First-principles data

Within r2SCAN, a neutral oxygen vacancy (site 4 of 4) in TiI2O7 [Cmc21] (supercell of 40 atoms) is found to have a theoretical max. energy gap near E_F of 2.221 eV and a theoretical HOMO-LUMO gap of 2.221 eV.
A calcium atom occupying a silver lattice site in AgBC4N4 [P-43m] (substitution level 1/4) was studied in DD-r2SCANH, where its theoretical max. energy gap near E_F equals 6.697 eV, its theoretical HOMO-LUMO gap equals 0.000 eV, its total spin magnetic moment of the cell equals 1 μB and its maximum local spin moment equals 0.069 μB.
Zn4S2SeTe [I-4] was studied in HSE06, where its theoretical max. energy gap near E_F equals 2.484 eV and its theoretical HOMO-LUMO gap equals 2.484 eV.
Within HSE06, In2Al5P3Sb4 [Cm] is found to have a theoretical max. energy gap near E_F of 0.442 eV and a theoretical HOMO-LUMO gap of 0.442 eV.
Au substituting for Ti in tetragonal SrTiO3 [I4/mcm] (1 in 8) was studied in PBEsol, where its theoretical max. energy gap near E_F equals 0.711 eV and its theoretical HOMO-LUMO gap equals 0.000 eV. Experiment gives undoped SrTiO3 (perovskite, I4/mcm) a band gap of 3.22 eV (single crystal, 8 K, photoluminescence).
Si substituting for Se (3-fold site) in Bi2Se3O10 [C2/c] (1 in 6) was studied in HSE06, where its theoretical max. energy gap near E_F equals 5.049 eV and its theoretical HOMO-LUMO gap equals 5.049 eV.
A phosphorus atom occupying a sulfur lattice site (site 8 of 8) in cadmium mercury zinc sulfide (Cd2HgZn5S8) [Cm] (12.5% P-doped) was studied in r2SCAN-L, where its theoretical max. energy gap near E_F equals 0.917 eV and its theoretical HOMO-LUMO gap equals 0.000 eV.
A phosphorus atom occupying an oxygen lattice site (site 2 of 2) in yttrium scandium oxide (Y3ScO6) [R-3] (substitution level 1/24) was studied in CAM-B3LYP (remark: doubtful), where its theoretical max. energy gap near E_F equals 4.565 eV.
alpha-Zn3P2 [P42/nmc] was studied in PBEsol+D3(BJ), where its theoretical max. energy gap near E_F equals 0.267 eV and its theoretical HOMO-LUMO gap equals 0.267 eV. In experiments on it, the band gap is 1.5 eV (tetragonal, direct).
Within BLYP+D3, a sulfur atom occupying a nitrogen lattice site (next to 1 Al and 3 Ga) in Ga5AlN4P2 [P3] (substitution level 1/12) is found to have a theoretical max. energy gap near E_F of 0.579 eV and a theoretical HOMO-LUMO gap of 0.000 eV.
zinc-blende GaAs [F-43m] was studied in PBE0, where its theoretical max. energy gap near E_F equals 2.011 eV and its theoretical HOMO-LUMO gap equals 2.011 eV. Experiment gives it a band gap of 1.42 eV (cubic, direct).
Sr2GeO4 [P21/c] was studied in DD-r2SCANH, where its theoretical max. energy gap near E_F equals 7.203 eV and its theoretical HOMO-LUMO gap equals 7.203 eV.
A neutral Ag vacancy in AgCrTiS4 [I212121] (28-atom cell) was studied in HSE06 (remark: doubtful: the moment doesn't fit the electron count, so bands are partly filled on this k-mesh), where its theoretical max. energy gap near E_F equals 0.663 eV, its theoretical HOMO-LUMO gap equals 0.000 eV, its total spin magnetic moment of the cell equals 12 μB and its maximum local spin moment equals 3.005 μB.
Within HSE06, a gallium atom occupying a silicon lattice site in KYSiS4 [P21] (substitution level 1/4) is found to have a theoretical max. energy gap near E_F of 3.405 eV and a theoretical HOMO-LUMO gap of 0.000 eV.
Li4Sr3Ge2N6 [C2/m] was studied in HSE06, where its theoretical max. energy gap near E_F equals 3.393 eV and its theoretical HOMO-LUMO gap equals 3.393 eV.
Within HSE06, As substituting for Te (next to 1 Be and 3 Zn) in BeZnTe2 [Pmn21] (1 in 16) is found to have a theoretical max. energy gap near E_F of 2.334 eV and a theoretical HOMO-LUMO gap of 0.000 eV.
A sulfur atom occupying an oxygen lattice site (2-fold site) in CaGa2As2O7 [R32] (substitution level 1/21) was studied in LDA, where its theoretical max. energy gap near E_F equals 3.162 eV and its theoretical HOMO-LUMO gap equals 3.162 eV.
Within B3PW91, MgZn3S2Te2 [Pm] is found to have a theoretical max. energy gap near E_F of 2.037 eV and a theoretical HOMO-LUMO gap of 2.037 eV.
Cs6Na3Ir3O2Cl16 [P-1] (dopants far apart) was studied in LC-ωPBE, where its theoretical max. energy gap near E_F equals 8.013 eV, its theoretical HOMO-LUMO gap equals 8.013 eV, its total spin magnetic moment of the cell equals 2 μB and its maximum local spin moment equals 0.571 μB.
Within HSE06, a tantalum atom occupying an indium lattice site in indium gallium zinc oxide (InGaZnO4) [R3m] (substitution level 1/4) is found to have a theoretical max. energy gap near E_F of 2.635 eV and a theoretical HOMO-LUMO gap of 0.000 eV. Measurements on undoped InGaZnO4 (R-3m) find a band gap of 3.27 eV (powder, optical gap).
Within HSE12, a neutral oxygen vacancy (site 1 of 3) in strontium manganese tungsten oxide (Sr2MnWO6) [P21/c] (supercell of 40 atoms) (remark: not the ground state) is found to have a theoretical max. energy gap near E_F of 1.280 eV, a theoretical HOMO-LUMO gap of 0.000 eV, a total spin magnetic moment of the cell of 18 μB and a maximum local spin moment of 4.383 μB.
Within HSE06, ruthenium iron telluride (RuFeTe4) [P2/m] is found to have a theoretical max. energy gap near E_F of 1.127 eV and a theoretical HOMO-LUMO gap of 1.127 eV.
Within HSE06, wurtz-kesterite Ag2ZnSiS4 is found to have a theoretical max. energy gap near E_F of 2.926 eV and a theoretical HOMO-LUMO gap of 2.926 eV. In the lab, it shows an optical gap of 3.28 eV (at an unstated temperature, by diffuse reflectance spectroscopy).
Within PBEsol, gallium aluminum antimonide (Ga2AlSb3) [Cmc21] is found to have a theoretical max. energy gap near E_F of 0.364 eV and a theoretical HOMO-LUMO gap of 0.364 eV.